Simulation summary

Within r2SCAN+rVV10, the (11-20) surface of Cd3Te2S (space group P3m1) is found to have an ionization potential of 5.65 eV.

Hf2PbC (space group P63/mmc) was studied in r2SCAN meta-GGA, where its density equals 13.34 g/cm³, its energy above competing phases equals -41 meV/atom, its cohesive energy equals 6.56 eV/atom and its states at Fermi level equals 0.36 per eV per atom.

Within DFT (PBEsol), TaBa₃As₃O (space group Pnma) (temperature: 300) is found to have a lattice thermal conductivity along c at 300 K by the Boltzmann equation in PBEsol of 1.18 W/(m K).

WBi₂O₆ (space group Aea2) (gap: HSE06, wavelength: 532, pitch: 239, height: 266) was studied in Meep, on r2SCAN with the gap of HSE06, where its efficiency of a flat lens's zone at 532 nm equals 54 %.

chalcopyrite ZnSiAs₂ (temperature: 300, grain: 20, mass of: Zn, mass: 24.3) was studied in Boltzmann equation in r2SCAN+rVV10, with Zn's mass set to 24.3, where its mean lattice thermal conductivity in grains of 20 nm at 300 K by the Boltzmann equation in r2SCAN, with one element's mass changed equals 5.49 W/(m K).

MgSc₂O (space group R-3m) was studied in r2SCAN meta-GGA, where its plasma energy in r2SCAN equals 3.09 eV, its resistivity at 300 K of a square wire 8 nm wide in r2SCAN equals 66.3 μΩ cm, its phonon-limited resistivity at 77 K by Ziman's formula in r2SCAN equals 4.56 μΩ cm, its Drude lifetime of the electrons at 300 K in r2SCAN equals 10.3 fs, its rise of the phonon-limited resistivity with temperature at 300 K in r2SCAN equals 0.406 % per K and its ratio of the highest to the lowest resistivity by direction in r2SCAN equals 1.29.

Within r2SCAN meta-GGA, Pd₂TmSi (space group Pnma) is found to have a bulk modulus of 143 GPa.

Within isotropic Eliashberg theory in r2SCAN, Cu₂SmSi₂ (space group I4/mmm) is found to have a superconducting temperature by isotropic Eliashberg theory in r2SCAN, with any correction for spin-orbit coupling of 0.0 K.

InY₂N (space group P6₃/mmc) was studied in r2SCAN meta-GGA, where its spin polarisation of the current, negative for the minority spin equals 0.00 %, its lowest plasma frequency of any direction equals 2.05 eV, its highest plasma frequency of any direction equals 4.70 eV, its resistivity times mean free path equals 15.7 10⁻¹⁶ Ω m², its resistivity times mean free path, along the best axis equals 11.7 10⁻¹⁶ Ω m² and its resistivity times mean free path, along the worst axis equals 49.7 10⁻¹⁶ Ω m².

Within Meep, on r2SCAN, InCd₁₁ (space group Amm2) is found to have a wire-grid extinction ratio at 193 nm of -4.3 dB and a wire-grid transmittance at 193 nm of 21 %.

SbAsSe₃ (space group Pnma) (carriers: holes) was studied in HSE06 with spin-orbit coupling where it matters, at 300 K, where its density-of-states mass of the holes in HSE06 equals 2.16 mₑ.

Within r2SCAN meta-GGA, CsTe4 (space group P21/c) is found to have an energy of formation of -0.48 eV per atom.

Within r2SCAN+rVV10, for the best-conducting or the mean polarisation, Sc3Mg8 (space group R-3m) is found to have an energy of the lowest plasmon for the best-conducting or the mean polarisation of 11.44 eV.

Within r2SCAN meta-GGA, Au₃Rb₃Sb₂ (space group R-3m) is found to have a bulk modulus of 19 GPa.

Within r2SCAN meta-GGA, the (112) surface of BaNd2ZnS5 (space group I4/mcm) is found to have a surface energy of 0.62 J/m².

Within the bands' velocities (r2SCAN, with PBEsol's spin-orbit correction), FeB-type HfB (space group Pnma) is found to have a plasma energy in r2SCAN, with any correction for spin-orbit coupling of 4.81 eV.

Mo11Cr5 (space group Pm) was studied in r2SCAN meta-GGA, where its net moment equals 0.02 μB per atom.

Within BSE on r2SCAN, KNbWO6 (space group Ima2) is found to have a linear dichroism of the O K edge of 1.48 Mb and a depth of the O K edge's first peak under the conduction band by the Bethe-Salpeter equation of 1.7 eV.

Zn₄Cu₂Sr₉O₁₄ (space group C2/m) was studied in r2SCAN, of the electrons alone, at long wavelengths, where its birefringence equals 0.056 and its refractive index equals 1.981.

Within Boltzmann equation in r2SCAN, TiC₂O₆ (space group P2₁/c) (remark: relaxed again to a c axis 7% shorter than its try's) is found to have a mean width of the phonons, as a share of their frequency, at 300 K by the Boltzmann equation in r2SCAN of 9.10 %.

Within r2SCAN+D4, anti-CdI2-type Ta₂C is found to have a volume of 13.8 Å³ per atom. Experimentally, it has a volume of 13.77 Å³/atom (293 K, diffraction).

Ti₂In₆O₁₃ (space group R-3) was studied in r2SCAN meta-GGA, where its shear modulus equals 56 GPa and its Young's modulus equals 150 GPa.

Within r2SCAN+rVV10, a (010)-oriented surface of SnRb₂As₂ (space group Ibam) is found to have a surface energy of 0.24 J/m².

Cu2NiSiO5 (space group C2/m) was studied in r2SCAN+U, where its density equals 4.82 g/cm³ and its energy above competing phases equals 42 meV/atom.

sarcopside-type Ni3(PO4)2 (space group P21/c) was studied in Boltzmann equation in r2SCAN+U, where its share of the lattice thermal conductivity that is tunnelling between modes in r2SCAN+U at 300 K equals 3.9 % and its mean width of the phonons, as a share of their frequency, in r2SCAN+U at 300 K equals 1.5 %.

AlMoO4 (space group Cmmm) was studied in Boltzmann equation in r2SCAN+U (remark: without scattering by spins), where its ratio of the best direction's lattice thermal conductivity to the worst's at 300 K by the Boltzmann equation in r2SCAN+U equals 1.31, its lattice thermal conductivity in its worst direction at 300 K by the Boltzmann equation in r2SCAN+U equals 18.24 W/(m K) and its mean lattice thermal conductivity at 300 K by the Boltzmann equation in r2SCAN+U equals 21.81 W/(m K).

Within Boltzmann equation in the hybrid HSE06, GaSiO₃ (space group P-31m) is found to have a ratio of the best direction's lattice thermal conductivity to the worst's at 300 K by the Boltzmann equation in HSE06 of 1.65, a lattice thermal conductivity in its worst direction at 300 K by the Boltzmann equation in HSE06 of 30.78 W/(m K), a mean width of the phonons, as a share of their frequency, in HSE06 at 300 K of 0.7 % and a mean lattice thermal conductivity at 300 K by the Boltzmann equation in HSE06 of 44.09 W/(m K).

Within r2SCAN meta-GGA, KEuMo2O8 (space group P-1) (remark: the magnetic order is undecided) is found to have a largest atomic moment of 5.97 μB, a magnetisation of 0.40 T and a lead of parallel spins over the best other order of -2 meV per magnetic atom.

ZrCaRbF₇ (space group Cmcm) was studied in r2SCAN meta-GGA, where its volume equals 16.4 Å³ per atom.

Within DFT (PBEsol), the (0001) surface of δ-WN (space group P-6m2) is found to have a work function of 5.93 eV. Measurements on WN (phase not stated) find a work function of 5 eV.

AlCdAgTe₃ (space group Cm) was studied in r2SCAN meta-GGA, where its shear modulus equals 15 GPa and its Young's modulus equals 42 GPa.

C40 CrSi₂ (space group P6₂22) was studied in r2SCAN meta-GGA, where its depth of absorption at 30.4 nm by TDDFT equals 78.2 nm, its depth of absorption at 58.4 nm by TDDFT equals 14.1 nm, its reflectance at 30.4 nm by TDDFT equals 0.33 % and its reflectance at 58.4 nm by TDDFT equals 47.4 %.